First-principles data

## Cu2MgCl4 (C2, #5)
PET-OMat-S+D3(BJ) (machine-learned potential) results
V/N: 21.2 Å³ per atom

## Pb3Si3N8 (P-6, #174), +1.6% biaxial strain parallel to (0001)
MS1 results
V/N: 14.3 Å³ per atom

## SrCaS2O8 (R-3, #148), uniaxial strain ∥ [0001]: +0.8%
PET-OMat-S+D3(BJ) (machine-learned potential) results
V/N: 13.0 Å³ per atom

## CdTiBr6 (R-3, #148)
r2SCAN meta-GGA results
V/N: 28.3 Å³ per atom

## NbTa2Fe3 (P4/mmm, #123)
DFT-LDA results
V/N: 13.5 Å³ per atom

## SnMg2F6 (P-62m)
DFT (PBEsol) results
V/N: 13.5 Å³ per atom

## Ag2SbOF5 (Imm2, #44)
SevenNet-0+D3(BJ) (machine-learned potential) results
V/N: 19.1 Å³ per atom

## Cd3Zn5S4Se4 (P3m1, #156), pressure: 6 GPa
HSE06 hybrid DFT results
V/N: 21.7 Å³ per atom

## CdSc4P4Se (R3m, #160)
r2SCAN meta-GGA results
V/N: 26.5 Å³ per atom

## CoTe5 (Cmmm, #65)
DFT (PBEsol) results
V/N: 27.3 Å³ per atom

## PdO2F (C2221), +1.5% biaxial strain in the (010) plane
PET-OMAD-S (machine-learned potential) results
V/N: 11.6 Å³ per atom

## zinc-blende BeSe (F-43m), -2% biaxial strain in the (111) plane
r2SCAN meta-GGA results
V/N: 16.7 Å³ per atom

## Fe7Mo6 (R-3m, #166)
DFT (PBEsol) results
remark: doubtful
V/N: 12.4 Å³ per atom

## CsRbMgCrH6 (P3m1, #156), ferromagnetic (10-11) planes stacked antiferromagnetically
r2SCAN+rVV10 results
V/N: 16.4 Å³ per atom

## MgGeO3 (R3, #146), ordered R3 structure with 88% unlike-atom pairs
HSE06 hybrid DFT results
V/N: 9.5 Å³ per atom
experimental value: MgGeO3 (C2/c): volume = 10.88 Å³/atom (293 K, diffraction)

## AgPd4Sn (F-43m)
DFT (PBEsol) results
V/N: 16.7 Å³ per atom

## Sr4ZnCdPb4O2S12 (P-4, #81)
HSE12s results
V/N: 26.3 Å³ per atom

## CaS (P63/mmc)
r2SCAN meta-GGA results
V/N: 28.2 Å³ per atom
experimental value: CaS (Fm-3m): volume = 23.03 Å³/atom (diffraction)

## Li4In2Al2Se3S5 (P1)
PET-MAD-S 1.6+D3(BJ) (machine-learned potential) results
V/N: 22.1 Å³ per atom

## Mg2Ti3GaO8 (R-3m, #166)
r2SCAN meta-GGA results
V/N: 10.9 Å³ per atom

## Mo3RuCN (Imm2), -1% uniaxial strain along [100]
r2SCAN meta-GGA results
V/N: 12.0 Å³ per atom

## C18H8N4O2 (C2/m, #12), pressure: 4 GPa
r2SCAN+D3(BJ) results
V/N: 8.3 Å³ per atom
experimental value: C18H8N4O2 (C2/m) at ambient pressure: volume = 10.04 Å³/atom (296 K, diffraction)

## HfTiRhAu3 (P4mm, #99)
SevenNet-l3i5 (machine-learned potential) results
V/N: 17.4 Å³ per atom

## RhAgCuAl5 (P3m1, #156)
MACE-MPA-0 (machine-learned potential) results
V/N: 15.7 Å³ per atom

## Co5Pd2Ni5 (C2/m, #12), -3% biaxial strain parallel to (010)
r2SCAN meta-GGA results
V/N: 11.1 Å³ per atom

## K3Mg2F7 (I4/mmm), -3% biaxial strain in the (001) plane
r2SCAN meta-GGA results
V/N: 13.2 Å³ per atom

## CsEuTe2 (P63/mmc)
r2SCAN meta-GGA results
V/N: 42.6 Å³ per atom

## Ge7C (P-43m, #215), +1.6% biaxial strain parallel to (111)
GFN1-xTB (tight binding) results
V/N: 21.7 Å³ per atom

## CaZnSn (P63/mmc, #194)
SG4 results
V/N: 23.7 Å³ per atom
experimental value: CaZnSn (P63mc): volume = 23.86 Å³/atom (diffraction)

## Bi2Te3 (Imm2, #44)
MS1 results
V/N: 35.7 Å³ per atom
experimental value: Bi2Te3 (R-3m): volume = 33.87 Å³/atom (diffraction)

## LiTiPtGa (F-43m, #216)
DFT (PBEsol) results
V/N: 13.9 Å³ per atom

## ScAsO3 (R3m, #160)
HSE06 hybrid DFT results
V/N: 14.6 Å³ per atom